NbCu2 (P6/mmm) by HSE06 -> heat of formation 0.0 eV/atom
Sn5C3Ge2 (P3m1, #156), sheared by +1.12% between the [1-100] and [11-20] axes by PBEsol (remark: doubtful) -> mean density of states in a window of roughly ±0.2 eV centred on E_F 0.172 states/eV per atom, energy relative to the unstrained structure 0.395 meV atom⁻¹
Cu4Pt5Mo (P4/mmm, #123) by PBEsol -> elastic constant C33 274.1 GPa, elastic constant C44 119.8 GPa, polycrystalline Poisson's ratio ν (Hill average) 0.329, polycrystalline longitudinal sound velocity 4.699 km s⁻¹, polycrystalline transverse sound velocity 2.371 km s⁻¹, Debye temperature from elastic constants 331.8 K
FeRb2F5 (P4/mmm, #123), +1.5% uniaxial strain parallel to [001] by PET-OMat-S (machine-learned potential) -> V/N 20 Å^3/atom; vs observed: unstrained FeRb2F5 (Pnma): volume = 16.48 Å³/atom (diffraction)
Ti2C (P-3m1, #164) by r2SCAN+D3(BJ)-ATM -> heat of formation -0.7 eV/atom
PtRh2Lu3 (P4/mmm, #123) by PET-OMAD-S (machine-learned potential) (remark: without LO-TO splitting) -> highest Γ-point phonon frequency 145 1/cm
Ga4NP2As (Pmm2) by r2SCAN -> heat of formation -0.4 eV/atom
ScBi2Se4 (R-3m) by optB88-vdW -> calculated band-gap energy 0.0 eV
Al2Cu2Co (Imm2, #44) by r2SCAN -> V/N 12 Å^3/atom
CuZrSi (P63/mmc, #194) by r2SCAN -> heat of formation -0.7 eV/atom
Al2ScBN4 (R3m, #160) by PET-MAD-S 1.6 (machine-learned potential) -> V/N 10 Å^3/atom
SnLi8 (I4/mmm, #139) by optB88-vdW (remark: doubtful: it includes the strain energy of another functional's geometry) -> heat of formation -0.2 eV/atom
AuCl3 (P21/c), -1.5% uniaxial strain along [100] by rev-vdW-DF2 -> energy relative to the unstrained structure 0.388 meV atom⁻¹, uniaxial stress (tension positive) -0.298 GPa
TaPtS4 (P2/m), at 1 GPa by v2-sregTM -> mean density of states in a window of roughly ±0.2 eV centred on E_F 0.546 states/eV per atom
Mo2Zr (Fd-3m, #227), using the ZrCo2 cell parameters by PBEsol -> bulk modulus B 554 GPa; vs observed: unstrained Mo2Zr (C15, Fd-3m): bulk modulus = 200.4 GPa (sample with 5% Mo second phase, 0.7% porosity, ultrasonic velocities)
beta-acetonitrile (C2H3N) (Cmc21, #36), +1.5% uniaxial strain parallel to [010] by CHGNet 0.3.0+D3(BJ) (machine-learned potential) -> V/N 10 Å^3/atom; vs observed: unstrained C2H3N (Cmc21): volume = 10.74 Å³/atom (206 K, diffraction)
Ni4PdCo2Mn (Pmmm, #47) by MACE-MPA-0 (machine-learned potential) -> V/N 12 Å^3/atom
HfTl2Cl4Br2 (C2/m, #12) by HSE06 -> crystal density 5.116 g/cm^3, ⟨d_NN⟩ 2.685 angstrom, a-axis lattice constant 13.16 angstrom, b-axis length 7.211 angstrom, c-axis lattice parameter 7.505 angstrom, cell angle beta (conventional cell) 125.9 °
AlKSeS (P-1, #2), P-1 atomic arrangement with 43% mixed pairs by PET-OMAD-S (machine-learned potential) -> bulk modulus B 17 GPa
CoW5 (Cmmm, #65), -1.5% uniaxial strain parallel to [100] by HSE06 (remark: doubtful) -> energy relative to the unstrained structure 4.485 meV atom⁻¹, uniaxial stress (tension positive) -6.315 GPa
Ca6Sr (R-3, #148) by HSEsol -> calculated band-gap energy 0.0 eV
SnNi8Ca3 (R3m, #160), at p = 5 GPa by PBEsol -> mean density of states in a window of roughly ±0.4 eV centred on E_F 0.778 states/eV per atom
Co6USc3Ge2 (P3m1, #156), biaxially strained by +3% in the (0001) plane by HSE06 -> V/N 14 Å^3/atom
C14H12Ag2F6N4S4 (P-1, #2) by rVV10 -> CBM effective mass 2.35 m_e
C7H9N (Fdd2, #43) by DD-r2SCANH -> calculated E_g^dir 7.170 eV
CaPd4O8 (R-3m), +3% biaxial strain in the (0001) plane, other dimensions held by MACE-MPA-0 (machine-learned potential) -> energy relative to the unstrained structure 21.13 meV atom⁻¹, average in-plane normal stress (+ tensile, − compressive) 7.514 GPa
ordered Mg0.75Hg0.25TiN2 (P1, #1) by PET-MAD-S 1.6 (machine-learned potential) -> heat of formation -1.3 eV/atom
RhCa8 (Fm-3m, #225) by vdW-DF-cx -> heat of formation -0.1 eV/atom
AgNCO (Cmcm, #63) by GW (G0W0 from r2SCAN) -> calculated E_g^dir 3.893 eV
VC (P-6m2) by GW (G0W0 from PBEsol) -> calculated band-gap energy 0.0 eV; vs observed: VC (NaCl type, Fm-3m): band gap = 0 eV (a metal, no gap)
V3HfO8 (C2/m, #12) by r2SCAN -> heat of formation -2.9 eV/atom
C6H3Cl2NO2 (P21/m, #11) by AM05 -> CBM effective mass 2.58 m_e